## Sr2YIrO6 (space group P21/c)
DFT (r2SCAN) results
enthalpy of formation: -2.60 eV per atom

## KCaBi (space group P63/mmc, hexagonal)
r2SCAN+rVV10 results
mass per unit volume: 4.82 g/cm3
formation energy ΔE_cp relative to the most competing phases: 48 meV atom⁻¹
cohesive energy per atom: 2.72 eV per atom

## ICl3 (iodine(III) chloride) (space group P-1, triclinic)
r2SCAN+rVV10 results
mass per unit volume: 3.32 g/cm3
formation energy ΔE_cp relative to the most competing phases: 5 meV atom⁻¹
cohesive energy per atom: 1.70 eV per atom
experiment: density = 3117 kg/m³, or 3.117 g/cm³ (288 K)

## FeOI (space group Pmmn)
r2SCAN+rVV10 results
V/N: 20.4 A^3/atom

## KBi2CuS4 (space group Cmc21, orthorhombic)
r2SCAN+rVV10 results
V/N: 24.2 A^3/atom
experiment: volume = 24.71 Å³/atom (diffraction)

## KN3 (potassium azide) (space group R-3m, rhombohedral)
hybrid DFT (HSE06) results
computed bandgap: 5.36 eV

## PdPtCuGa (space group P4/nmm)
DFT (r2SCAN) results
enthalpy of formation: -0.48 eV per atom

## Ca2TeSe (space group R-3m)
hybrid DFT (HSE06) results
computed lowest direct bandgap: 3.31 eV

## Rb6La2I7Br5 (space group P1)
hybrid DFT (HSE06) results
computed bandgap: 4.46 eV

## CaZrAsN (space group R-3m, rhombohedral)
DFT (r2SCAN) results
mass per unit volume: 5.21 g/cm3
formation energy ΔE_cp relative to the most competing phases: 233 meV atom⁻¹
cohesive energy per atom: 5.24 eV per atom
DOS at the Fermi level: 0.20 per eV per atom

## Fe3Sb (space group P63/mmc, hexagonal)
DFT-PBE results
E_AFM − E_FM at the same geometry: 25.5 meV per magnetic atom
Δ(E_AFM − E_FM) per +1% volumetric strain: 0.56 meV per magnetic atom
relative volume excess of the ferromagnetic state over the antiparallel spin state: 0.42 %
FM/AFM ratio of local magnetic moment magnitudes: 1.02

## Na2BaPb (space group Fm-3m, cubic)
r2SCAN+rVV10 results
mass per unit volume: 5.23 g/cm3
formation energy ΔE_cp relative to the most competing phases: 12 meV atom⁻¹
cohesive energy per atom: 2.28 eV per atom
DOS at the Fermi level: 0.08 per eV per atom